First-principles data

Ti3Cd in P63/mmc by r²SCAN+SOC → volume 17.8 Å³ per atom
YCu3Al2 in Cmmm by GGA-PBEsol → volume 15.4 Å³ per atom
LaHgBiO in P4/nmm by DFT-LDA → volume 22.9 Å³ per atom
AgBiO3 in C2/m by GAM → volume 16.6 Å³ per atom; vs observed: AgBiO3 (R-3): volume 14.81 Å³/atom (diffraction)
Al₂Ti₆C in P4/mmm by GGA-PBEsol → volume 15.1 Å³ per atom
HgAu₂SiS₄ in I4̄2m by r²SCAN → volume 22.0 Å³ per atom
Al₃GaAsP₃ in P3m1 by MACE-MPA-0 (machine-learned potential) → volume 21.5 Å³ per atom
AlInCu₂O₄ in C2/m by PBEsol+U → volume 11.9 Å³ per atom
GaNi₂Mg in P4/mmm by vdW-DF2 → volume 14.1 Å³ per atom
SrPb3S4 in R-3m, -0.5% uniaxial strain along [1-100] by r²SCAN → volume 26.9 Å³ per atom
HSF in P212121 by PET-OMat-S+D3(BJ) (machine-learned potential) → volume 12.2 Å³ per atom
PtV₂HfS₈ in C2/m by SevenNet-0 (machine-learned potential) → volume 19.5 Å³ per atom
NbTl₂RbSe₄ in I4̄2m by r²SCAN → volume 33.0 Å³ per atom
CdCa₂IBr₅ in Cm by r²SCAN+D3(BJ) → volume 32.6 Å³ per atom
AlCuSiO₄ in Imma by GGA-PBEsol → volume 9.2 Å³ per atom
Hf2Sn2O in P4/mmm by HSE → volume 19.5 Å³ per atom
PdNiO2 in R-3m, -1% biaxial strain in the (0001) plane by GGA-PBEsol → volume 10.3 Å³ per atom
MgCN₂ in R3̄m, +0.75% biaxial strain in the (0001) plane by r²SCAN → volume 10.9 Å³ per atom
ceria (CeO₂) in Fm3̄m, +0.5% biaxial strain in the (111) plane by optPBE-vdW → volume 13.8 Å³ per atom; vs observed: unstrained CeO2 (Fm-3m): volume 13.20 Å³/atom (diffraction)
GdKTe₂ in R3̄m, +0.8% uniaxial strain along [0001] by r²SCAN → volume 36.5 Å³ per atom; vs observed: unstrained GdKTe2 (R-3m): volume 35.66 Å³/atom (diffraction)
Al₆TiSc in P6̄m2 by GGA-PBEsol → volume 16.2 Å³ per atom
Zn₃Rh₂Ba in P6/mmm by r²SCAN+SOC → volume 18.9 Å³ per atom
In₇Au₄Sb in P4̄3m by MS-PBEl → volume 23.9 Å³ per atom
WMo2Ni in I4/mmm by OFR2 → volume 14.4 Å³ per atom
SnGeSi in P3m1, +2% biaxial strain in the (0001) plane by GFN1-xTB (tight binding) → volume 26.7 Å³ per atom
CoCa₂O₃ in P3̄m1 by rigid-ion Morse (force field) → volume 12.3 Å³ per atom; vs observed: CoCa2O3 (Cm): volume 19.71 Å³/atom (diffraction)
Tl₂Y₂SSe₃ in P3m1 by PET-OMAD-S (machine-learned potential) → volume 27.0 Å³ per atom
NiIrBa₂O₆ in Fm3̄m by HSE → volume 13.0 Å³ per atom
CdMgSSe in P3m1, +3% biaxial strain in the (0001) plane by GGA-PBEsol → volume 26.1 Å³ per atom
Ga₃N₂As in P3m1 by r²SCAN → volume 14.7 Å³ per atom
Ga₃N₂P in P31m by PET-OMat-S (machine-learned potential) → volume 14.5 Å³ per atom
cubic perovskite SnBaO₃ by r²SCAN → volume 14.1 Å³ per atom; vs observed: volume 13.87 Å³/atom (diffraction)